{"compound": "CsBeVO₄", "space_group": "F-43m", "method": "G0W0 with the Bethe-Salpeter equation (from r²SCAN)", "remark": "estimated for the indirect exciton, with the direct one at 3.93 eV", "computed E_g^opt (G0W0+BSE) [eV]": 3.78}
{"compound": "CaLa₂Te₄", "space_group": "I-42d", "method": "G0W0 with the Wannier-Mott model (from r²SCAN)", "remark": "with the binding by the Wannier-Mott model", "computed E_g^opt (G0W0+BSE) [eV]": 2.18}
{"compound": "Sc₂MoO₆", "space_group": "P-31m", "method": "G0W0 with the Bethe-Salpeter equation (from r²SCAN)", "computed E_g^opt (G0W0+BSE) [eV]": 2.81, "lowest direct excitonic transition energy from G₀W₀ and the Bethe–Salpeter equation [eV]": 2.81, "computed excitonic binding energy entering the optical bandgap [eV]": 0.20}
{"compound": "CrO₃", "space_group": "Ama2", "method": "G0W0 with the Bethe-Salpeter equation (from r²SCAN)", "computed E_g^opt (G0W0+BSE) [eV]": 2.39, "lowest direct excitonic transition energy from G₀W₀ and the Bethe–Salpeter equation [eV]": 2.47, "computed excitonic binding energy entering the optical bandgap [eV]": 1.55, "lab value": "optical gap = 2.0 eV"}
{"compound": "Na₅Sr₄Nb₇O₂₄", "space_group": "R3", "method": "G0W0 with the Bethe-Salpeter equation (from r²SCAN)", "computed E_g^opt (G0W0+BSE) [eV]": 4.00, "lowest direct excitonic transition energy from G₀W₀ and the Bethe–Salpeter equation [eV]": 4.02, "computed excitonic binding energy entering the optical bandgap [eV]": 0.74}
{"compound": "Zn₂SbBF₄", "space_group": "P2₁2₁2₁", "method": "G0W0 with the Bethe-Salpeter equation (from r²SCAN)", "remark": "estimated for the indirect exciton, with the direct one at 3.91 eV", "computed E_g^opt (G0W0+BSE) [eV]": 3.77}
{"compound": "CsCuCd₂Se₃", "space_group": "Ama2", "method": "G0W0 with the Wannier-Mott model (from r²SCAN)", "remark": "with the binding by the Wannier-Mott model", "computed E_g^opt (G0W0+BSE) [eV]": 0.34}
{"compound": "Cs₂(NO₃)F", "space_group": "Cm", "method": "G0W0 with the Bethe-Salpeter equation (from r²SCAN)", "computed E_g^opt (G0W0+BSE) [eV]": 3.42, "lowest direct excitonic transition energy from G₀W₀ and the Bethe–Salpeter equation [eV]": 3.42, "computed excitonic binding energy entering the optical bandgap [eV]": 4.48}
{"compound": "Li2BaSnS4", "space_group": "I-42m", "method": "G0W0 with the Bethe-Salpeter equation (from r²SCAN)", "computed E_g^opt (G0W0+BSE) [eV]": 3.97, "lowest direct excitonic transition energy from G₀W₀ and the Bethe–Salpeter equation [eV]": 3.97, "computed excitonic binding energy entering the optical bandgap [eV]": 0.37, "lab value": "band gap = 3.07 eV (tetragonal)"}
{"compound": "GeH₂·NH₃·H₂O", "space_group": "P2₁", "method": "G0W0 with the Bethe-Salpeter equation (from r²SCAN)", "computed E_g^opt (G0W0+BSE) [eV]": 3.82, "lowest direct excitonic transition energy from G₀W₀ and the Bethe–Salpeter equation [eV]": 3.84, "computed excitonic binding energy entering the optical bandgap [eV]": 1.11}
{"compound": "orthorhombic MgSiN2", "space_group": "Pna21", "method": "G0W0 with the Bethe-Salpeter equation (from r²SCAN)", "remark": "estimated for the indirect exciton, with the direct one at 6.43 eV", "computed E_g^opt (G0W0+BSE) [eV]": 5.98, "lab value": "band gap = 5.6 eV (wurtzite-type superstructure, orthorhombic, powder, X-ray absorption and emission spectroscopy)"}